First-principles data

[GGA-PBEsol] Li2RhInO4 (P-3m1): atomic volume = 12.5 Å^3/atom
[PBE+D3(BJ)] BaCd2P2 (P-3m1): atomic volume = 25.4 Å^3/atom
[PET-MAD-S 1.6 (machine-learned potential)] AlGa6Sb7 (R3m, No. 160): atomic volume = 29.0 Å^3/atom
[MACE-MPA-0 (machine-learned potential)] ordered ScGa0.5Al0.5O3 (R3, No. 146): atomic volume = 10.5 Å^3/atom
[MACE-MPA-0 (machine-learned potential)] WPdBa2O6 (Fm-3m, No. 225): atomic volume = 14.8 Å^3/atom
[MACE-MPA-0 (machine-learned potential)] D03 GaFe3: atomic volume = 12.3 Å^3/atom [experiment: GaFe3 (Pm-3m): volume = 12.45 Å³/atom (diffraction)]
[SevenNet-0+D3(BJ) (machine-learned potential)] NbAlLu4O10 (Cc, No. 9): atomic volume = 13.8 Å^3/atom
[PET-MAD-S 1.6 (machine-learned potential)] SnIn6Au2 (P-3m1, No. 164), P-3m1 order with 17% unlike pairs: atomic volume = 25.7 Å^3/atom
[PBE+D3(BJ)] VMoS4 (P-6m2, No. 187): atomic volume = 16.9 Å^3/atom
[MACE-MPA-0 (machine-learned potential)] GaSr3PO7 (P63mc, No. 186): atomic volume = 16.6 Å^3/atom
[PET-MAD-S 1.6 (machine-learned potential)] TiMo (Cmme): atomic volume = 16.2 Å^3/atom
[LDA] SiSn (F-43m): atomic volume = 26.7 Å^3/atom
[GGA-PBEsol] Na2CuNbO4 (P-6m2): atomic volume = 13.2 Å^3/atom
[rev-vdW-DF2] AgPNCl (R3m, No. 160): atomic volume = 15.3 Å^3/atom
[LDA] CdSiN2 (P-6m2, No. 187): atomic volume = 13.7 Å^3/atom
[Stillinger-Weber (force field)] CdHgSSe (P3m1): atomic volume = 26.4 Å^3/atom
[PET-OMat-S (machine-learned potential)] Al2Mg2Sr (Cm, No. 8): atomic volume = 26.0 Å^3/atom
[PET-OMat-S (machine-learned potential)] Ni5Pt3Si4 (P3m1, No. 156), +0.75% biaxial strain in the (10-10) plane: atomic volume = 12.9 Å^3/atom
[MACE-MPA-0 (machine-learned potential)] Ru2IrNi2Al5 (P4mm), +1.5% biaxial strain in the (001) plane: atomic volume = 13.3 Å^3/atom
[GGA-PBE] ordered ZnS0.5Se0.5 (P-4m2, No. 115): atomic volume = 21.8 Å^3/atom
[GGA-PBE] Al2Mo3Ti3C4 (P3m1, No. 156), -1% biaxial strain in the (10-10) plane: atomic volume = 12.3 Å^3/atom
[GGA-PBEsol] Hf5NbN6 (C2/m), -2% uniaxial strain along [100]: atomic volume = 11.1 Å^3/atom
[GGA-PBEsol] ordered W0.5Mo0.5Si2 (P4/mmm, No. 123): atomic volume = 13.3 Å^3/atom
[rev-vdW-DF2] MoReS4 (P-6m2): atomic volume = 17.7 Å^3/atom